DFT results

[DFT-r2SCAN] monoclinic Rh2Al8Si (C2/m, #12): formation energy per atom = -0.44 eV per atom
[DFT-r2SCAN] cubic TaRu3 (Pm-3m, #221): atomic volume = 14.5 Å³/atom
[DFT-r2SCAN] monoclinic K2Cu(SO4)2·6H2O (P21/c, #14): C11 = 45.5 GPa, C12 = 19.7 GPa, C13 = 24.1 GPa, C22 = 40.8 GPa, C23 = 16.2 GPa, C33 = 39.9 GPa
[DFT-r2SCAN] tetragonal NbAgZn2 (P4/mmm, #123): volume-normalized absorption cross section of a small nanosphere in water (400–700 nm) = 15 μm²/μm³, volume-normalized absorption cross section of a small nanosphere in water (700–1350 nm) = 6.5 μm²/μm³
[DFT-r2SCAN] tetragonal Rh8In (I4/mmm, #139): atomic volume = 14.4 Å³/atom
[r2SCAN+rVV10] orthorhombic CaB2Se6 (Cmce, #64): density of states effective mass of holes = 0.54 m₀, effective density of states for holes at T = 300 K = 9.9e+18 cm⁻³, E(VB) − E(VB−1) = 0.43 eV
[DFT-r2SCAN] monoclinic Sc3MgO (Cm, #8): mean Bader basin volume V_Bader of Sc = 18.6 Å^3, mean Bader basin volume V_Bader of Mg = 22.0 Å^3, mean Bader basin volume V_Bader of O = 13.0 Å^3
[r2SCAN+rVV10] monoclinic C4H8Cl2CoO2 (C2/c, #15): atomic volume = 10.2 Å³/atom [measured: volume 10.65 Å³/atom (293 K, diffraction)]